crystal, symmetry, system, functional, V/N [Å³ per atom], observed
Mo2Al, I4/mmm, -, PET-MAD-S 1.6 (machine-learned potential), 15, -
AgGa₂Pd₂Sc, "P3̄m1, #164", -, DFT (r2SCAN), 16, -
CuEu₂P₂Pd, "P6̄m2, #187", -, DFT (r2SCAN), 20, -
Hf₂Sc₉Zr, "Immm, #71", [010] axis strained uniaxially by -2.25%, HSEsol, 23, -
CdInLiSe₃, "Cm, #8", (001) plane strained biaxially by -1.2%, DFT-PBEsol, 26, -
Pb₄S₄SeSn, "R3̄m, #166", (0001) plane strained biaxially by +1%, hybrid DFT (HSE06), 27, -
Ca₈CdPd₃, "P422, #89", -, r2SCAN+D3(BJ)-ATM, 28, -
H₂O₄S, "C2/c, #15", under 3 GPa, HSE06+D3(BJ), 10, H2O4S (C2/c) at ambient pressure: volume = 11.15 Å³/atom (diffraction)
ordered VSi₀.₂₅Ge₀.₇₅, "R3, #146", -, hybrid DFT (HSE06), 14, -
Al₈Mg, "I4/mmm, #139", -, PET-OMat-S (machine-learned potential), 17, -
TeZr, "P4/nmm, #129", -, DFT-PBEsol, 24, TeZr (P-6m2): volume = 23.68 Å³/atom (diffraction)
InNa₂S₄Sc, "P3̄m1, #164", -, r2SCAN-L, 21, -